Simulation summary

According to SevenNet-l3i5 (machine-learned potential), Sc7Cl10 (C2/m) ((001) plane strained biaxially by -0.5%) has an energy relative to the unstrained cell of 0.174 meV/atom and a mean in-plane stress, positive in tension of -0.210 GPa.

According to DFT (PBEsol), Ge5C3 (Cm) has a calculated band gap of 0.00 eV.

At the DFT (PBE) level, Ni2GeSi (Pmn21) (uniaxial strain ∥ [100]: +3%, transverse dimensions constant) shows a density of states within about 0.2 eV of the Fermi level of 0.288 states/eV per atom, an energy relative to the unstrained cell of 7.009 meV/atom and a uniaxial stress, positive in tension of 5.651 GPa.

According to HSE06@PBE, HfSi3O8 (P-4m2) (P = 12 GPa) has a calculated smallest direct gap of 5.979 eV.

At the PET-OMat-S (machine-learned potential) level, zincblende HgSe ((001) plane strained biaxially by -1.2%) shows a volume of 30.6 Å³/atom. Experiment gives unstrained HgSe (F-43m) a volume of 28.07 Å³/atom (diffraction).

At the DFT (PBEsol) level, In3CuSn2 (Immm) (lattice fixed to that of Ag3CuSn2) shows a density of states within about 0.2 eV of the Fermi level of 0.378 states/eV per atom.

According to GLLB-SC, W2S3Se (P3m1) (uniaxial strain ∥ [11-20]: +3%, transverse dimensions constant) has an electron effective mass of 0.43 m_e.

According to DFT (PBE), ScAlN2 (P3m1) (uniaxial strain ∥ [11-20]: +3.6%, transverse dimensions constant) has a lowest optical phonon at the zone centre (negative if imaginary) of 204.6 cm⁻¹ and a mean electronic relative permittivity of 5.939.

At the DFT (LDA) level, GaAlP2 (P3m1) ((11-20) plane strained biaxially by +1.2%) shows a volume of 20.2 Å³/atom.

At the Stillinger-Weber (force field) level, wurtzite CdS (P63mc) (+1% biaxial strain in the (10-10) plane) shows a lowest optical phonon at the zone centre (negative if imaginary) of 95.18 cm⁻¹.

According to GW (G0W0@LDA), LiNaO (P4/nmm) (-2.4% equibiaxial strain in (001), other strain components zero) has a calculated smallest direct gap of 6.371 eV.

At the DFT (PBEsol) level, Sc3GaN4 (Pmmm) (lattice fixed to that of Sc3InN4) shows an elastic Debye temperature of 705.3 K.

According to PET-OMAD-S+D3(BJ) (machine-learned potential), W3MoS8 (P-6m2) ([0001] axis strained uniaxially by +2.4%) has a volume of 16.8 Å³/atom.

According to r2SCAN+D3(BJ)-ATM, MgHfSi2O7 (C2) ((010) plane strained biaxially by -1.2%) has a volume of 11.2 Å³/atom.

According to rev-vdW-DF2, Cr2PCl (R3m) has a volume of 19.2 Å³/atom.

According to PET-OMat-S (machine-learned potential), KIn2CSb (P4mm) has a lowest optical phonon at the zone centre (negative if imaginary) of 48.11 cm⁻¹.

According to PBE+D3(BJ), Bi2Te3 (R-3m) ((0001) plane strained biaxially by -0.75%) has a volume of 33.2 Å³/atom. Measurements on unstrained Bi2Te3 (R-3m) find a volume of 33.87 Å³/atom (diffraction).

At the DFT (r2SCAN) level, cubic SnTiO3 (Pm-3m) (remark: doubtful) shows an electron effective mass of 0.69 m_e.

At the DFT (PBE) level, ScInO3 (R32) (remark: doubtful) shows a hole mass (harmonic mean over directions) of 1.441 m_e.

At the DFT (PBE) level, TiNbCuRuAl4 (P-4m2) ([100] axis strained uniaxially by +3%) shows a volume of 15.4 Å³/atom.

According to DFT (PBEsol), ZnZrH6 (R-3m) (remark: doubtful) has a density of states within about 0.2 eV of the Fermi level of 0.085 states/eV per atom.

At the PET-MAD-S 1.6 (machine-learned potential) level, Na4BaS2Cl2 (P4/mmm) shows a bulk modulus of 23 GPa.

At the DFT (r2SCAN) level, TaNbTi2Al12 (Pmmm) shows a density of 4.598 g/cm³, a mean distance to the nearest neighbour of 2.703 Å, a lattice constant a of 3.824 Å, a lattice constant b of 7.647 Å, a lattice constant c of 8.565 Å and a mean distance from the Ti site to its 12 nearest neighbours of 2.809 Å.

According to DFT (PBEsol), Li2HfMoO6 (R3) has a hole mass (harmonic mean over directions) of 1.915 m_e.